Simulation summary

Crystal	Symmetry	Case	Theory	Result	observed
Mn3Fe2Ni5	P4/mmm	(001) in-plane biaxial strain of +1.5%	DFT-LDA	magnetic moment per atom 1.94 μ_B/atom	-
NbTi3O8	C2/m	(001) in-plane biaxial strain of -2.4%	GFN1-xTB (tight binding)	average DOS within approximately ±0.4 eV of the Fermi level 0.385 states/eV per atom; total energy per atom referenced to zero strain 7.825 meV/atom; average of the two in-plane principal stresses (tension taken as positive) -5.724 GPa	-
Ba2ZrTaO6	P4/mmm	-	r²SCAN	volume per atom 14.3 Å³ per atom	-
tin nitride (Sn3N4)	P31c	-	GGA-PBEsol	G_Hill 43.98 GPa; modulus of elasticity (Hill average) 117.4 GPa; C11 179.1 GPa; C12 90.74 GPa; C13 84.91 GPa	Sn3N4 (γ, spinel, Fd-3m): shear modulus = 64 GPa (nanoindentation)
Hf3S4Se2	-	nanosheet, strained +1.5% along both in-plane axes	WC	hole conductivity effective mass (directional harmonic mean) 0.216 mₑ	-
WSeTe	-	nanosheet	r²SCAN	calculated energy band gap 1.43 eV	-
silver indium selenide (AgInSe2)	P4/nmm	-	PET-OMAD-S (machine-learned potential)	volume per atom 21.9 Å³ per atom	AgInSe2 (I-42d): volume = 27.27 Å³/atom (diffraction)
Al2O2Se	I4/mmm	-	SevenNet-0 (machine-learned potential)	C11 221.2 GPa; C12 106.9 GPa; C13 21.31 GPa; C33 221.3 GPa; C44 -40.80 GPa	-
NiCu2Zn	P4/mmm	uniaxial strain ε = -0.8% along [110]	DFT-LDA	volume per atom 11.0 Å³ per atom	unstrained NiCu2Zn (P4/mmm): volume = 12.01 Å³/atom (diffraction)
TaReS2Se2	P-6m2	-	PBE+D3(BJ)	average DOS within approximately ±0.2 eV of the Fermi level 0.738 states/eV per atom	-
vacancy-ordered double perovskite cesium hexachloroplatinate	-	-	rSCAN	calculated energy band gap 2.26 eV	optical gap = 2.16 eV (powder)
palladium (Pd)	-	-	DFT-LDA	average DOS within approximately ±0.2 eV of the Fermi level 2.061 states/eV per atom; ⟨v_F⟩ 3.061 10⁵ m/s	-